Calculated properties

formula, space group, system, functional, remark, average volume per atom [Å3/atom], expt.
CuAg3, No. 187, -, DFT-HSE06, -, 16.5, -
zinc blende SiGe, -, -, DFT (LDA), -, 20.9, -
GeSiC, No. 44, uniaxial strain ∥ [100]: -3%, vdW-DF3-opt2, -, 14.2, -
RbI, No. 194, -, PET-OMAD-S (machine-learned potential), -, 48.4, RbI (Fm-3m): volume = 49.47 Å³/atom (diffraction)
Nb3V3C2N4, No. 156, -, DFT-HSE06, -, 9.7, -
LiFeZrSnO6, R3, -, DFT-HSE06, not the ground state, 11.3, -
zinc-blende SrO, F-43m, -, rigid-ion Morse (force field), -, 23.2, "SrO (Fm-3m): volume = 17.19 Å³/atom (298 K, diffraction)"
PbNb2O6, C2/m, -, DFT-PBEsol, -, 14.7, PbNb2O6 (R3m): volume = 13.62 Å³/atom (diffraction)
Cd2Hg4Se3S3, P1, -, DFT-HSE06, -, 27.5, -
tetragonal YSi2, -, uniaxial strain ∥ [100]: +1.5%, DFT-PBEsol, -, 18.8, unstrained YSi2 (P6/mmm): volume = 17.53 Å³/atom (diffraction)
BaO3, Aea2, -, DFT-PBEsol, -, 16.3, -
NbSi3CGe3, Pmm2, -, GFN1-xTB (tight binding), -, 19.8, -
In3GaP3Sb, No. 160, uniaxial strain ∥ [1-100]: +3%, r2SCAN+SOC, -, 26.9, -
CsLiGa2S4, No. 82, -, GAM, -, 26.6, -
HfAuCu4, F-43m, at 8 GPa, optB86b-vdW, -, 13.1, -
ZrV5O3, No. 157, -, PET-OMat-S (machine-learned potential), -, 13.9, -